With PBE, we obtain for ordered Cs0.5K1.5PtC2 (space group P3m1) a K0 of 37 GPa.
With r2SCAN, we obtain for InGaAl4N6 (space group Cm) an electron effective mass of 0.27 mₑ.
With LDA, we obtain for Sn_In in ordered In0.25Ga0.25Al0.5P (space group P-42m) (1 of 4 replaced) an energy of substitution of 1.22 eV.
With r2SCAN+rVV10, we obtain for a (101) slab of tetragonal thallium indium ditelluride (10.9 Å thick) an electron affinity (EA) of 3.98 eV.
Calculations on neutral Vac_As in Ca2Mg4AsN3 (space group Cm) (50-site supercell, all Δμ = 0 relative to the elemental phases) with r2SCAN (remark: doubtful: it includes the strain energy of another functional's geometry) yield an energy of formation of 2.80 eV.
Calculations on a (010) film of Ta2AsP (about 8 Å thick ({100} on the underlying tetragonal axes)) with rev-vdW-DF2 yield a vacuum work function of 4.94 eV.
Calculations on neutral Na_As in NaMnAs (space group P4/nmm) (24-site supercell, all Δμ = 0 relative to the elemental phases) with r2SCAN (remark: doubtful: it includes the strain energy of another functional's geometry) yield an energy of formation of 4.56 eV.
With PBE, we obtain for a (110) slab of niobium arsenide (space group I41md) (8.5 Å thick) a vacuum work function of 4.01 eV.
Calculations on a (11-20) slab of zinc zirconate (space group R3c) (10.6 Å thick) with PBEsol yield an ionization potential of 6.77 eV.
Calculations on a (110) slab of InLiO (space group P4/mmm) (8.3 Å thick) with LDA yield a vacuum work function of 4.33 eV.
With PBE+D3, we obtain for a (10-10) slab of ordered Mg0.5Zn0.5O (space group R-3m) (3.5 Å thick) an ionization potential of 5.57 eV.
With RPBE, we obtain for a (110) slab of TiSnS4 (space group Imma) (10.0 Å thick) (remark: doubtful: it includes the strain energy of another functional's geometry) a surface energy per unit area of 0.08 J m⁻².
Calculations on ordered HgS0.5Te0.25Se0.25 (space group Pm) with PBEsol yield a K0 of 51 GPa.
Calculations on a (10-10) slab of gallium selenide (space group P63/mmc) (13.3 Å thick) with r2SCAN yield a vacuum work function of 4.93 eV. Experimentally, GaSe (P-6m2) has a work function of 5.2 eV (ultraviolet photoemission in ultrahigh vacuum).
Calculations on neutral Vac_Si (site 3 of 6) in Si6Ge5Sn (space group P1) (24-site supercell, all Δμ = 0 relative to the elemental phases) with r2SCAN (remark: doubtful) yield an energy of formation of 2.06 eV.
With HSE06, we obtain for InGaAs2 (space group P3m1) a computed largest spacing between adjacent energy levels near the Fermi level of 0.286 eV and a computed electronic gap between occupied and empty levels of 0.286 eV. As measured, Ga0.5In0.5As (alloy, F-43m) has a band gap of 0.72 eV (polycrystal, 300 K, direct, n = 5e16 to 2.5e18 cm-3, photoconductivity).